mBJ run on NiTiO3 (space group R3c) (remark: doubtful) finished: harmonic average of the effective mass of holes over crystal directions = 4.881 mₑ
PBE run on rhombohedral PdNi (space group R-3m), under biaxial strain of -0.75% in the (0001) plane finished: cell volume per atom = 13.2 Å^3/atom
PET-OMat-S+D3(BJ) (machine-learned potential) run on monoclinic HfPtSe4 (space group P2/m) finished: cell volume per atom = 22.7 Å^3/atom
PBE run on orthorhombic Ir2Co3 (space group Immm), under biaxial strain of -0.75% in the (001) plane finished: longest Co–X distance (X = first-shell neighbor) = 2.774 Å, relative change in the (001) interplanar spacing = 0.568 %
PET-OMAD-S (machine-learned potential) run on Cd2SnBr6, sheet finished: E_form = -0.94 eV/atom
LAK run on La2TiFeO6 (space group Fm-3m) finished: calculated bandgap = 0.00 eV
PBEsol run on hexagonal ordered Sn1.5Ge0.5C (space group P63mc), under biaxial strain of +3% in the (11-20) plane, other dimensions fixed finished: calculated bandgap = 0.00 eV
PBE run on VS2, sheet finished: ionization energy = 5.94 eV
LDA run on orthorhombic Ru3Co4Ni (space group Amm2) finished: magnetization M = 0.68 μB per atom
LDA run on NiAs-type NbS, under biaxial strain of +3% in the (0001) plane finished: wavenumber of the lowest-lying optical phonon at the Brillouin zone centre (negative if imaginary) = 157.7 cm⁻¹
PET-MAD-S 1.6 (machine-learned potential) run on monoclinic CsH2PO4 (space group P21/m), -3% [001] uniaxial strain finished: cell volume per atom = 14.3 Å^3/atom [observed: unstrained CsH2PO4 (P21/m): volume 14.67 Å³/atom (diffraction)]
PET-OMAD-S (machine-learned potential) run on monoclinic In2AlN3 (space group C2/m) finished: cell volume per atom = 11.3 Å^3/atom
SevenNet-l3i5 (machine-learned potential) run on B2 NbRu (space group Pm-3m) finished: cell volume per atom = 16.2 Å^3/atom [observed: volume 16.14 Å³/atom (diffraction)]
PBE run on rhombohedral ordered Sn0.5Ge0.5 (space group R-3m) finished: ρ_calc = 5.230 g/cm^3, average nearest-neighbour interatomic distance = 2.662 Å, cell parameter a = 4.391 Å, unit-cell edge length c = 21.83 Å, average distance from the Sn site to its 4 nearest neighbors = 2.771 Å
PBEsol run on Pb2HfSnO6 (space group P4mm) finished: cell volume per atom = 13.9 Å^3/atom
AM05 run on rhombohedral ordered Sc0.5Al0.5N (space group R-3m) finished: electron effective mass m* = 0.35 mₑ
PBE run on FeSbO4 (space group F222), +2.4% biaxial strain in the (100) plane, other dimensions held (remark: doubtful: differences from other cells or methods may come from unequal k-meshes, smearings or other settings) finished: maximum site-projected spin moment = 3.640 Bohr magnetons
r²SCAN run on cubic HGaO2 (space group Pa-3) (remark: doubtful: it includes the strain energy of another functional's geometry) finished: relative total energy (Pmn21 phase taken as zero) = 105.3 meV per atom
PET-OMat-S (machine-learned potential) run on monoclinic MnFeTiO5 (space group Cm) finished: G_Hill = 61.32 GPa, Hill Young's modulus EH = 161.7 GPa, Poisson's ratio (Voigt–Reuss–Hill average) = 0.319, polycrystalline P-wave velocity = 7.439 km/s, transverse sound velocity vt of the polycrystalline aggregate = 3.837 km/s, Debye characteristic temperature from elastic data = 560.4 K
GFN1-xTB (tight binding) run on monoclinic ordered CoGe0.25Si0.75 (space group P21) finished: cell volume per atom = 11.6 Å^3/atom
PBE run on monoclinic WRuS4 (space group P21/c), 5 GPa finished: cell volume per atom = 15.7 Å^3/atom
PBE+D3(BJ) run on tetragonal LaOBiS2 (space group P4/nmm) finished: cell volume per atom = 22.5 Å^3/atom
PBE run on L12 Pd3Fe finished: magnetization M = 1.07 μB per atom [observed: saturation moment per atom 0.975 μB (Cu3Au type (L1_2))]
PBEsol run on wurtzite-derived β-CuGaO2, under biaxial strain of -1.5% in the (100) plane (remark: without LO-TO splitting) finished: highest phonon wavenumber at q = 0 (without LO–TO splitting) = 686 cm⁻¹ [observed: unstrained CuGaO2 (rhombohedral delafossite, R-3m): highest zone-centre phonon 729 cm⁻¹ (Raman spectroscopy)]